With DFT (r2SCAN), we obtain for Ba₃YInSb₄ (Pna2₁) a computed lowest direct bandgap of 1.33 eV.
With DFT (r2SCAN), we obtain for perovskite MgGeO<sub>3</sub> (No. 62) a net spin moment of 0.00 μB per atom.
Calculations on Na<sub>2</sub>SnTeO<sub>6</sub> (No. 14) with DFT (r2SCAN) yield a cell volume per atom of 11.4 Å³ per atom. As measured, Na2SnTeO6 (P21/c) has a volume of 11.35 Å³/atom (diffraction).
With r2SCAN+U, we obtain for Cu2O(O2) (P2/c) (remark: not an altermagnet) a current spin polarization along the optimal direction of 0.00 %, a maximum altermagnetic spin splitting of 0.00 eV and a mean altermagnetic band splitting of 0.000 eV.
Calculations on MgB<sub>10</sub>H<sub>8</sub>(11-1) surface (No. 15) with DFT (r2SCAN) yield a surface energy per unit area of 0.47 J/m2.
Calculations on LiMnP (P-62m) with DFT (r2SCAN) yield a density ρ of 3.60 g cm⁻³, a formation energy with respect to competing phases of 163 meV per atom and a cohesive energy of 3.34 eV per atom. As measured, LiMnP (LiMnP type, P4/nmm) has a density of 3.05 g/cm³ (measured density).
Calculations on TaMo<sub>4</sub>C (No. 129) with DFT (r2SCAN) yield a cell volume per atom of 14.2 Å³ per atom.
Calculations on Fe<sub>14</sub>O<sub>21</sub>·3H<sub>2</sub>O (No. 5) with r2SCAN+U+rVV10 yield a density ρ of 4.74 g cm⁻³.
Calculations on Ti2Ga3 (P4/m) (no spin) with DFT (r2SCAN) yield a density ρ of 6.54 g cm⁻³, a cohesive energy of 4.08 eV per atom and a total density of states (TDOS) at E<sub>F</sub> of 0.515 per eV per atom.
Calculations on RuV2O6 (P21/c) with r2SCAN+U (remark: the magnetic order is undecided) yield a net spin moment of 0.22 μB per atom.
With DFT (r2SCAN), we obtain for Rb<sub>4</sub>MoS<sub>5</sub> (No. 4) a density ρ of 2.76 g cm⁻³, a formation energy with respect to competing phases of 52 meV per atom and a cohesive energy of 3.46 eV per atom.
Calculations on BaSc<sub>2</sub>(SeO<sub>3</sub>)<sub>4</sub> (No. 2) with r2SCAN+rVV10 yield a shear modulus of 24 GPa and an elastic modulus of 62 GPa.